1. YNiAl (P$\bar{6}$2m): PBEsol length of lattice vector a 6.951 Å, lattice parameter c 3.790 Å [experimental value: a = 7.045, c = 3.845 Å (hexagonal ZrNiAl type, 300 K, powder XRD)]
2. full-Heusler Ni$_{2}$NbGa: HSE06+D3 volume 12.5 Å³ per atom
3. galena (PbS), crystal structure from r2SCAN with D4 dispersion: r2SCAN (remark: of the electrons alone, at long wavelengths) refractive index n 3.77, optical anisotropy Δn 0.000 [experimental value: refractive index = 4.1]
4. ZnWO4 (P2/c): B3LYP elastic tensor component C$_{33}$ 283 GPa, elastic tensor component C$_{44}$ 53.2 GPa, elastic tensor component C$_{66}$ 7.2 GPa
5. Cs-I: revPBE (remark: from a calculation that gave no moduli) elastic tensor component C$_{11}$ 1.8 GPa, elastic tensor component C$_{12}$ 1.6 GPa, elastic tensor component C$_{13}$ 1.6 GPa, elastic tensor component C$_{33}$ 1.8 GPa, elastic tensor component C$_{44}$ 1.2 GPa, elastic tensor component C$_{66}$ 1.2 GPa [experimental value: C11 = 2.5 GPa (bcc, 298 K), C12 = 2.06 GPa (cubic, single crystal, 78 K), C44 = 1.48 GPa (bcc, single crystal, 78 K)]
6. NaNO$_{2}$ (Imm2): r2SCAN (remark: the highest of several in any direction) Γ-point LO phonon wavenumber 1382 1/cm
7. wolframite-type MgWO$_{4}$ (P2/c): PBE+D3 rigidity modulus μ of the isotropic aggregate 63.4 GPa, aggregate Young's modulus 166 GPa, ν$_{iso}$ 0.305, elastic tensor component C$_{11}$ 219 GPa, elastic tensor component C$_{12}$ 97.1 GPa, elastic tensor component C$_{13}$ 97.8 GPa
8. K$_{3}$B$_{6}$O$_{10}$Cl (R3m), using the r²SCAN-relaxed structure: evGW0 calculated minimum direct energy gap 9.37 eV
9. CuHg(SeO3)2 (P21/c): r²SCANh volume 14.7 Å³ per atom [experimental value: volume = 14.51 Å³/atom (293 K, diffraction)]
10. full-Heusler Co$_{2}$TiGa: PBE0 length of lattice vector a 5.880 Å [experimental value: a = 5.85 Å]
11. Pr3Ga3Ge2O10S3 (P-62c): r²SCAN+D3 volume 15.4 Å³ per atom
12. beta-K$_{3}$AlF$_{6}$ (I4/m): optB86b-vdW length of lattice vector a 13.302 Å, lattice parameter c 8.600 Å